ordered Mg0.2Cd0.8Ag in P4/mmm, (110) biaxial strain, ε = -3% / PBEsol / computed VBM–CBM gap 0.00 eV
Cu2ZnO4 in I4_1/amd / revPBE+D3(BJ) / E_f -0.54 eV/atom
MnFeO3 in R3c / PBEsol / a-axis length 4.950 Å / unit-cell edge length c 13.39 Å / density 5.569 g/cm3 / average nearest-neighbor distance 1.915 Å / smallest first-neighbour distance of oxygen 1.902 Å / maximum first-shell bond length around oxygen 2.121 Å; vs measured: MnFeO3 (bixbyite, Ia-3): density 5.032 g/cm³ (X-ray)
InBNAs in Pmm2 / PBEsol / density 5.660 g/cm3 / average nearest-neighbor distance 1.894 Å / a-axis length 2.625 Å / lattice parameter b 3.084 Å / unit-cell edge length c 7.775 Å / mean distance between the indium site and the 2 closest atoms 2.325 Å
TiNbN2 in P-6m2, 2 GPa / PBE / density of states within about 0.2 eV of the Fermi energy 0.453 states/eV per atom / average band velocity magnitude at EF 3.722 10⁵ m/s
PdAuAgIn in R-3m / MACE-MPA-0 (machine-learned potential) / E_f -0.23 eV/atom
ordered Sc0.875Al0.125N in C2/m, uniaxial ε_[100] = +2.4%, ε⊥ = 0 / PBEsol / average nearest-neighbor distance 2.198 Å / smallest first-neighbour distance of scandium 2.197 Å / maximum first-shell bond length around scandium 2.320 Å
CoNi4Si10 in R-3m, uniaxial [0001] strain of -2.25% / PBEsol / density of states within about 0.4 eV of the Fermi energy 0.229 states/eV per atom / energy relative to the unstrained structure 5.559 meV per atom / uniaxial stress (+ tensile, − compressive) -6.206 GPa
manganese in Fm-3m / PBEsol / elastic stiffness constant C44 187.6 GPa / Voigt-Reuss-Hill Poisson ratio ν_VRH 0.306 / polycrystalline P-wave velocity 7.500 km/s / isotropic aggregate VS 3.964 km/s / Debye temperature from elastic constants 605.3 K; vs measured: Mn (A12, I-43m): transverse speed of sound 3280 m/s; Mn (I-43m): longitudinal speed of sound 5.56 km/s (298 K), Debye temperature 420 K; Mn (cubic): Poisson's ratio 0.24
Co2PtNiSi4 in Pm / r2SCAN / volume 12.5 Å^3/atom
SnSe2, sheet / PBE / a-axis length 3.869 Å / average nearest-neighbor distance 2.745 Å / separation of the outermost nuclei along the surface normal 3.192 Å / smallest first-neighbour distance of tin 2.745 Å / maximum first-shell bond length around tin 2.745 Å
BaHfN2 in R3m, (0001) biaxial strain, ε = +2.4% / HSE06@PBE / computed minimum direct band gap 3.253 eV; vs measured: unstrained BaHfN2 (P4/nmm): smallest direct gap 2.18 eV (298 K, diffuse reflectance)
CsCl-type iron monoaluminide / PBEsol / magnetization M 0.35 μB per atom
vanadium(III) oxyfluoride in P2_1/c, uniaxial [001] strain of +1% / PBEsol / density of states within about 0.4 eV of the Fermi energy 0.377 states/eV per atom / spin polarization near EF 99.56 % / largest local spin magnetic moment μ_spin 1.908 μ_B / energy relative to the unstrained structure 0.755 meV per atom / uniaxial stress (+ tensile, − compressive) 2.521 GPa
Hg2ZnTe3 in Imm2, (010) biaxial strain, ε = +1.5% / PET-OMAD-S+D3(BJ) (machine-learned potential) / volume 31.5 Å^3/atom
CoNiSi in F-43m / WC / magnetization M 0.53 μB per atom